Computed values

formula & symmetry & system & method & remark & result & observed \\
\hline
Fe$_{3}$CuLa$_{4}$O$_{12}$ & P$\bar{1}$, no. 2 & - & PBE+U & - & volume per atom 12.4 A^3/atom & - \\
MoTaBa$_{2}$O$_{6}$ & Cmmm, no. 65 & - & r2SCAN meta-GGA & - & ρ$_{calc}$ 7.82 g/cc; energy above the convex hull of competing phases 14 meV per atom; cohesive energy per atom 6.44 eV per atom & - \\
Ta$_{2}$ScO$_{6}$Br & Cmcm, no. 63 & - & r2SCAN+rVV10 & - & magnetic moment 0.00 μB/atom & - \\
LiF & Pm-3n & no spin & DFT (PBE) & - & formation energy per atom -2.93 eV per atom & LiF (Fm-3m): formation enthalpy = -147.45 kcal/mol (single crystal, 298.15 K) \\
CsCdSbSe₃ & Ama2 & - & HSE06 hybrid DFT & - & theoretical band-gap energy 2.67 eV & - \\
thiospinel Ti$_{2}$CuS$_{4}$ & - & - & r2SCAN meta-GGA & - & magnetic moment 0.11 μB/atom & - \\
NdPdCd$_{2}$ & Cmcm & - & DFT (PBE) & 4f moments left out & magnetic moment 0.00 μB/atom & - \\
FeCoNa$_{2}$O$_{4}$ & R$\bar{3}$m, no. 166 & - & r2SCAN+U & - & volume per atom 10.5 A^3/atom & - \\
Sr$_{3}$(AsO$_{4}$)$_{2}$ (tristrontium diarsenate) & R$\bar{3}$m, no. 166 & - & DFT (PBE) & - & ρ$_{calc}$ 4.78 g/cc; energy above the convex hull of competing phases -118 meV per atom; cohesive energy per atom 5.02 eV per atom & - \\
V$_{2}$NaF$_{6}$ & Pc, no. 7 & - & r2SCAN+U & - & ρ$_{calc}$ 3.37 g/cc; energy above the convex hull of competing phases 24 meV per atom & - \\
BaAg$_{2}$SiS$_{4}$ & I$\bar{4}$2m, no. 121 & - & HSE06 hybrid DFT & - & theoretical direct gap E$_{g}$^dir 2.58 eV & smallest direct gap = 2.7 eV (powder, diffuse reflectance) \\
MoAlBa$_{2}$O$_{6}$ & Fm$\bar{3}$m, no. 225 & - & r2SCAN meta-GGA & - & volume per atom 12.4 A^3/atom & - \\
Sn$_{2}$Mn$_{4}$La & Cmmm, no. 65 & - & r2SCAN meta-GGA & - & ρ$_{calc}$ 6.59 g/cc; energy above the convex hull of competing phases 22 meV per atom; cohesive energy per atom 3.65 eV per atom; DOS at E$_{F}$ 0.53 per eV per atom & - \\
La$_{2}$SiO$_{4}$CN$_{2}$ & P2$_{1}$/c, no. 14 & - & DD-r2SCANH with spin-orbit coupling & - & DD-r²SCANH E$_{g}$(min. direct) − E$_{g}$(fundamental) 0.13 eV & - \\
BiRb$_{2}$CsF$_{6}$ & R3, no. 146 & - & DD-r2SCANH with spin-orbit coupling & - & theoretical band-gap energy 8.36 eV & - \\
SrCrF4 & I4/mcm & - & r2SCAN+rVV10 & the magnetic order is undecided & maximum local moment m$_{max}$ 3.03 μ_B; magnetic polarization J 0.54 T; energy change from FM to the most stable non-FM ordering 0.0 meV per magnetic atom & - \\